Q: What does PBEsol+D3(BJ) give for the zinc-blende gallium monoarsenide(110) surface (F-43m) (10.1 Å thick)?
A: The calculated bandgap is 0.78 eV.
Experimentally, bulk GaAs (zincblende, F-43m) has a band gap of 1.43 eV.

Task: estimate the RPBE result for the trigonal Au1 Cu1 Sn2(10-10) surface (P-3m1) (7.3 Å thick).
Answer: calculated bandgap 0.00 eV

Q: What does HSE give for rhombohedral GST-124 (R3m)?
A: The calculated bandgap is 0.43 eV.

Q: What does vdW-DF give for the monoclinic magnesium metasilicate(100) surface (C2/m) (6.2 Å thick)?
A: The calculated bandgap is 5.08 eV.
Experiment gives bulk MgSiO3 (enstatite, Pbca) a band gap of 8.8 eV (300 K, normal-incidence specular reflectance).

Task: estimate the PBE0@PBE result for an ultrathin sheet of trigonal Hf1 S1 Se1 (P-3m1) (2-layer-thick film).
Answer: calculated bandgap 2.11 eV

Q: What does PBE+D3(BJ) give for tetragonal Ag1 Al1 (P4/mmm)?
A: The calculated bandgap is 0.00 eV.

Task: estimate the HSE06@PBE result for an ultrathin sheet of orthorhombic germanium(II) sulfide (2-layer-thick film).
Answer: calculated bandgap 2.12 eV
Experiment gives GeS (Pnma) a band gap of 1.6 eV (nanostructure, 60 layers, absorption edge).

Task: estimate the GGA-PBE result for BaSr3F4Cl4 (I4mm).
Answer: calculated bandgap 5.76 eV

Task: estimate the WC result for the tetragonal Al1 N2 Sc1(110) surface (P4/mmm) (6.4 Å thick).
Answer: calculated bandgap 1.34 eV

Q: What does GGA-PBE give for the monoclinic La2 O6 S1(001) surface (C2/c) (12.1 Å thick) (remark: doubtful)?
A: The calculated bandgap is 3.83 eV.
Experimentally, bulk La2 O6 S1 (monoclinic, C2/c) has a band gap of 5.3 eV.

Q: What does WC give for the cubic metallic silver(111) surface (Fm-3m) (9.4 Å thick)?
A: The calculated bandgap is 0.00 eV.
In experiments on bulk Ag (Fm-3m), the band gap is 0 eV (a metal, no gap).

Task: estimate the HSE06@PBE result for trigonal Hf2 O18 Pb1 Si6 Sr1 (P312).
Answer: calculated bandgap 5.60 eV

Q: What does revTPSS give for monoclinic hafnium zirconate (Pc)?
A: The calculated bandgap is 4.08 eV.

Task: estimate the r2SCAN+D3(BJ)-ATM result for TaNb5O15 (P1).
Answer: calculated bandgap 3.09 eV

Task: estimate the HSE result for an ultrathin sheet of monoclinic Ag1 I4 In1 (P2/m) (1 ML).
Answer: calculated bandgap 1.65 eV

Q: What does GGA-PBEsol give for the hexagonal Ir3 Pt1(0001) surface (P6$_{3}$/mmc) (6.7 Å thick)?
A: The calculated bandgap is 0.00 eV.